{"compound": "Sn3Bi4O12", "space_group": "I4/mmm", "method": "MACE-MPA-0+D3(BJ) (machine-learned potential)", "remark": "without LO-TO splitting", "ω_max(Γ) [cm⁻¹]": 857}
{"compound": "Hg4SnSeTe4", "space_group": "I4/mmm", "method": "PBEsol", "electronic DOS in a window of about ±0.2 eV centered on the Fermi energy [states/eV per atom]": 0.454}
{"compound": "In3Ag3Y2Gd", "space_group": "Amm2", "system": "+0.5% biaxial strain in the (001) plane", "method": "r2SCAN", "magnetic moment [μ_B/atom]": 0.8}
{"compound": "CoFePt2", "space_group": "Imm2", "method": "LDA", "magnetic moment [μ_B/atom]": 1.3}
{"compound": "ScGe3O6H3", "space_group": "R3m", "method": "PBEsol", "calculated direct gap Eg,dir [eV]": 2.156}
{"compound": "TiCs2ClBr5", "space_group": "I4mm", "method": "r2SCAN", "bulk modulus B [GPa]": 12}
{"compound": "Ni3PtS6", "space_group": "R-3", "system": "R-3 order with 50% unlike pairs", "method": "PBEsol", "calculated energy gap [eV]": 0.0}
{"compound": "Sn2Cu2Rb3Cs", "space_group": "Pm", "method": "HSE03", "electronic DOS in a window of about ±0.2 eV centered on the Fermi energy [states/eV per atom]": 0.591}
{"compound": "U2SbN2", "space_group": "P-3m1", "lab value": "U2SbN2 (I4/mmm): volume 18.70 Å³/atom (diffraction)", "method": "SevenNet-0 (machine-learned potential)", "atomic volume [Å^3/atom]": 19}
{"compound": "TiBaP2", "space_group": "R-3m", "method": "OFR2", "atomic volume [Å^3/atom]": 22}
{"compound": "MgY2Ni9", "space_group": "R3m", "system": "-1.5% biaxial strain in the (10-10) plane", "method": "HSE06", "calculated energy gap [eV]": 0.0}
{"compound": "In2ZnCu2Se5", "space_group": "Cm", "method": "PBEsol", "remark": "without LO-TO splitting", "ω_max(Γ) [cm⁻¹]": 229}